Computed values

Calculations on BaCaTaNbO6 (F-43m) (+3% uniaxial strain along [001]) with HISS+SOC yield an electronic DOS in a window of about ±0.2 eV centered on the Fermi energy of 0.229 states/eV per atom, a strain energy of 10.15 meV atom⁻¹ and a uniaxial normal stress (compression negative) of 8.335 GPa.

With DFT (PBEsol), we obtain for Co7Pd (P-6m2) (+1% biaxial strain in the (10-10) plane) a cell volume per atom of 11.2 Å3/atom.

With AM05, we obtain for ordered NaIn0.5Ga0.5Se2 (I-4) a formation enthalpy of -0.81 eV/atom.

Calculations on VNi7Ge2 (I4/mmm) (at 4 GPa) with r2SCAN meta-GGA yield a relative change in volume ΔV/V0 of -2.051 %.

With rVV10, we obtain for C6H3I3 (P2_12_12_1) a cell volume per atom of 18.2 Å3/atom. Experimentally, it has a volume of 18.62 Å³/atom (161 K, diffraction).

Calculations on Zn4TeSSe2 (Cm) (+2.4% uniaxial strain along [010]) with Stillinger-Weber (force field) yield a cell volume per atom of 23.8 Å3/atom.

Calculations on NbMn4Co (F-43m) with DFT-LDA yield an electronic DOS in a window of about ±0.2 eV centered on the Fermi energy of 0.899 states/eV per atom and a largest atomic spin magnetic moment of 0.001 μB.

With r2SCAN meta-GGA, we obtain for HfTiPtS6 (Cm) a harmonic average of the effective mass of holes over crystal directions of 1.057 mₑ.

Calculations on LiNbRuPb (F-43m) with r2SCAN meta-GGA yield a cell volume per atom of 16.3 Å3/atom.

Calculations on Mg3CrO6 (R3) with DD-r²SCANH yield a calculated bandgap energy of 1.70 eV.

With rVV10, we obtain for C15Bi2O15W3 (P-1) (at 2 GPa) (remark: doubtful: the cell isn't fully relaxed) a cell volume per atom of 15.3 Å3/atom. Experimentally, C15Bi2O15W3 (P-1) at ambient pressure has a volume of 17.61 Å³/atom (diffraction).

With DFT (PBEsol), we obtain for TaRu2Al6 (Fmmm) a calculated bandgap energy of 0.00 eV.

With HSE06 hybrid DFT, we obtain for Si (C2/m) (+3.6% biaxial strain in the (010) plane) a maximum first-shell bond length around silicon of 2.497 angstrom and a (010) out-of-plane strain of -1.387 %.

Calculations on ordered Cs0.5Na0.5Mg0.5Cd0.5Bi (Pmm2) with HSE06 hybrid DFT yield a calculated min. direct gap of 0.288 eV.

Calculations on HgMg2S3 (P3m1) with PBE0 yield a calculated bandgap energy of 2.72 eV.

Calculations on CrAs2Se6 (R3) (+2.4% biaxial strain in the (0001) plane) with DFT-LDA (remark: doubtful: the run may have ended in a false, metastable or unconverged electronic or spin state) yield a net magnetic moment μ of 0.00 μB per atom.